At the r2SCAN level, Al₃Sb₃Y₁₀ in P6̄2m, hexagonal shows a Sb 5p electron count per atom (filled states) of 3.8 and an occupied Sb 5p band center relative to the Fermi level of -3.13 eV.
At the r2SCAN+SOC level, Ba₄I₂NP in P2/m, monoclinic shows a valence-band spin splitting Δv of 0.00 meV, a valence-band spin-splitting strength αv of 0.00 eV Å, a CB spin splitting of 0.00 meV and a conduction-band spin-splitting coefficient α of 0.00 eV Å.
According to r2SCAN+rVV10, C₁₄H₁₀Br₂CoN₂S₂ in P2/c, monoclinic has a magnetization M of 0.00 Bohr magnetons per atom.
According to r2SCAN, Pr₃Sn₅ in Cmcm, orthorhombic has an interband imaginary permittivity ε″ at 3 eV of 18 and an interband imaginary permittivity ε″ at 5 eV of 8.4.
At the r2SCAN level, Ga₄Ge₂RuY₂ in I4/mmm, tetragonal shows a bulk resistivity times mean free path along the axis where the product is largest of 27.1 ×10⁻¹⁶ Ω m².
At the r2SCAN+rVV10 level, AcK₃Pu₂S₆ in C2/m, monoclinic shows an n-type DOS effective mass of 7.6 m_e, a conduction-band effective DOS at 300 K of 5.3e+20 cm⁻³, an energy separation to the next conduction band of the same spin of 0.02 eV, a spin splitting between the conduction band edges of 0.91 eV, a hole mass of 8.4 m_e and a hole DOS mass mdh of 3.9 m_e.
At the r2SCAN level, strontium pernitride in C2/c, monoclinic shows a slope of ln(magnetic moment) vs. ln(volume) of 0.62 and an inverse volume compressibility of 67.1 GPa. In experiments on SrN2 (I4/mmm), the bulk modulus is 78 GPa (298 K, synchrotron powder XRD in a diamond-anvil cell).
At the r2SCAN level, Ag₂GeNiS₄ in P1, triclinic shows an Ag 4d electron count per atom (filled states) of 9.8, a silver 4d band centre (filled states only, valence band top at zero) of -3.49 eV, a Ni 3d electron count per atom (filled states) of 8.5, a nickel 3d band centre (filled states only, valence band top at zero) of -2.90 eV, a Ge 4s electron count per atom (filled states) of 1.2 and a germanium 4s band centre (filled states only, valence band top at zero) of -10.79 eV.
At the r2SCAN level, Cu2In3Ga9 in Immm shows a real permittivity ε′ at 633 nm of -41 and an imaginary permittivity ε″ at 633 nm of 33.
At the r2SCAN level, AgCuMg₄ in I422, tetragonal (remark: metallic, and in good metals electrons carry most of the heat) shows an electronic thermal conductivity κe at 300 K estimated using the Wiedemann-Franz law of 140 W/(m·K), a Pugh's ductility index (B/G) of 2.90, a longitudinal sound velocity vL of 4.66 km s⁻¹, a shear-wave speed cs of 2.27 km s⁻¹, an average sound velocity of 2.55 km s⁻¹, a Debye temperature of 284 K and an amorphous limit of the lattice thermal conductivity of 0.72 W/(m·K).
According to r2SCAN+rVV10, AgBiNaRb in P2₁/m, monoclinic has a V/N of 32.2 Å^3/atom.
According to r2SCAN, AsCu₂MgSe₄ in I4̄2m, tetragonal has a plasma energy of 1.77 eV, a root-mean-square Fermi velocity of 2.62 ×10⁵ m/s, a figure of merit ρ0λ of 42.8 ×10⁻¹⁶ Ω m², a minimum unscreened plasma frequency of 1.55 eV, a maximum plasma frequency of 1.87 eV and a resistivity–mean free path product along the best axis of 37.1 ×10⁻¹⁶ Ω m².
According to r2SCAN, CaCu₂Sn₂ in C2/m, monoclinic has a 11 component of the elastic stiffness tensor in Voigt notation of 111 GPa, a 12 component of the elastic stiffness tensor in Voigt notation of 42.4 GPa, a 13 component of the elastic stiffness tensor in Voigt notation of 46.1 GPa, a 22 component of the elastic stiffness tensor in Voigt notation of 110 GPa, a 23 component of the elastic stiffness tensor in Voigt notation of 45.1 GPa and a 33 component of the elastic stiffness tensor in Voigt notation of 139 GPa.
At the r2SCAN level, Al₇Cu₅Mg in Imm2, orthorhombic shows an average Bader volume per Mg atom of 6.3 Å3, an average Bader volume per Cu atom of 18.6 Å3 and an average Bader volume per Al atom of 12.4 Å3.
According to r2SCAN, Ag₄PtSc₅ in P4/mmm, tetragonal has a total DOS at the Fermi energy calculated with SOC of 0.64 per eV per atom.
According to r2SCAN, AuCoLa₂ in Amm2, orthorhombic has a La 5d electron count per atom (filled states) of 2.3, an occupied La 5d band center relative to the Fermi level of -2.01 eV, a La 4f electron count per atom (filled states) of 0.2, an occupied La 4f band center relative to the Fermi level of -1.64 eV, a Co 3d electron count per atom (filled states) of 8.0 and an occupied Co 3d band center relative to the Fermi level of -1.50 eV.